[DFT (r2SCAN)] ordered PbS0.8Se0.2 (C2/m), (001) biaxial strain, ε = +1.5%: lattice constant a = 14.31 Å, lattice constant b = 4.317 Å, lattice constant c = 10.31 Å, density = 7.445 g/cm³, mean distance to the nearest neighbour = 2.993 Å, shortest distance from S to its first shell of neighbours = 2.976 Å
[DFT-PBE] YTaSe4 (Cmc2_1), under 1.5 GPa: theoretical band gap = 0.0 eV
[DFT-PBE] CaZnF2I2 (R-3m): volume = 35 Å³/atom
[DFT-PBE] Fe2AsCl, sheet: net magnetic moment = 1.2 μB/atom
[vdW-DF-cx] Heusler TiFe2Sn, (001) biaxial strain, ε = -2.4% (remark: doubtful: the pseudopotential, basis or grid may have caused an error): lowest optical phonon at the zone centre (negative if imaginary) = 210.8 cm⁻¹
[DFT-PBE] SbNbTe5 (Pm): density = 3.820 g/cm³, mean distance to the nearest neighbour = 2.691 Å, lattice constant a = 7.383 Å, lattice constant b = 5.927 Å, lattice constant c = 8.564 Å, β of the conventional cell = 98.48 °
[DFT (LDA)] Ni7Si4 (P-6m2), +1% biaxial strain in the (0001) plane, other dimensions held: density of states within about 0.4 eV of the Fermi level = 0.478 states/eV per atom, energy relative to the unstrained cell = 4.049 meV/atom, mean in-plane stress, positive in tension = 5.675 GPa
[DFT-PBE] ordered FeS0.5Se0.5 (P2_1/m): formation energy = -0.2 eV/atom
[PBE+U] V2RhMoO8 (C2/m): net magnetic moment = 0.2 μB/atom
[DFT-PBEsol] Mg5Zn2O7 (Immm): volume = 9 Å³/atom
[DFT-PBEsol] PtAg (P-6m2): density = 16.08 g/cm³, mean distance to the nearest neighbour = 2.758 Å, lattice constant a = 2.758 Å, lattice constant c = 4.750 Å, mean distance from the Pt site to its 12 nearest neighbours = 2.808 Å
[DFT-PBE] WMo2Si6 (C222): volume = 14 Å³/atom
[PET-OMAD-S (machine-learned potential)] CaMg2AsBi (P3m1): shear modulus (Hill average) = 26.87 GPa, Young's modulus (Hill average) = 66.46 GPa, elastic constant C11 = 80.08 GPa, elastic constant C12 = 30.97 GPa, elastic constant C13 = 24.35 GPa, elastic constant C33 = 63.19 GPa
[MEAM (force field)] Pt5Al3 (Pbam), (001) biaxial strain, ε = +2.4%: volume = 15 Å³/atom
[hybrid DFT (HSE06)] CrGaBr6, sheet: net magnetic moment = 0.4 μB/atom
[DFT (LDA)] FeMn2Ni (P4/mmm), in the unit cell of FePt2Ni: elastic constant C44 = 66.59 GPa
[DFT-PBEsol] MgPb (Pmma), +1% uniaxial strain along [010]: longest distance from Mg to its first shell of neighbours = 3.830 Å
[PBE+D3(BJ)] Ag2MnSiO4 (P-3m1), (0001) biaxial strain, ε_∥ = +4.5%, ε_⊥ = 0: mean distance to the nearest neighbour = 2.081 Å, shortest distance from Si to its first shell of neighbours = 1.876 Å, longest distance from Si to its first shell of neighbours = 1.876 Å
[rigid-ion Morse (force field)] Mg2SiO4 (I4/mmm): volume = 10 Å³/atom; vs measured: Mg2SiO4 (Pnma): volume = 10.33 Å³/atom (298 K, diffraction)
[PET-MAD-S 1.6 (machine-learned potential)] InGa2N2As (Cm): elastic Debye temperature = 400.1 K
[PET-OMAD-S (machine-learned potential)] filled skutterudite LaRu4P12, (111) biaxial strain, ε = -2.4%: energy relative to the unstrained cell = 19.10 meV/atom, mean in-plane stress, positive in tension = -8.607 GPa
[rev-vdW-DF2] AlBN2 (Amm2): mean electron effective mass = 0.44 m_e
[PBE+D3(BJ)] MoVSSe3 (P3m1), (0001) biaxial strain, ε = +1%: net magnetic moment = 0.1 μB/atom
[DFT-PBEsol] WTiRu2O8 (P2/m): density of states within about 0.4 eV of the Fermi level = 0.520 states/eV per atom
[PET-MAD-S 1.6 (machine-learned potential)] ordered Cd0.5Zn0.5Se0.5Te0.5 (Pmm2), (001) biaxial strain, ε = +2%: energy relative to the unstrained cell = 3.711 meV/atom, mean in-plane stress, positive in tension = 1.030 GPa
[DFT-PBE] rock-salt LaAs, under 4 GPa: volume = 28 Å³/atom; vs measured: LaAs (Fm-3m) at ambient pressure: volume = 29.09 Å³/atom (diffraction)
[HSEsol] pyrite FeS2 (Pa-3): theoretical band gap = 1.8 eV
[DFT-PBEsol] ordered Sn0.125Si0.875C (R3m): mean electron effective mass = 0.46 m_e
[LAK] NiCO3 (R-3c): net magnetic moment = 0.0 μB/atom
[DFT (r2SCAN)] Cd2HgS3 (I-4m2): lowest optical phonon at the zone centre (negative if imaginary) = 29.41 cm⁻¹
[DFT (r2SCAN)] Ta2NbN3 (P-6): density of states within about 0.2 eV of the Fermi level = 0.095 states/eV per atom
[HSE06@PBE] In2HfGeO7 (Cm): theoretical band gap = 4.1 eV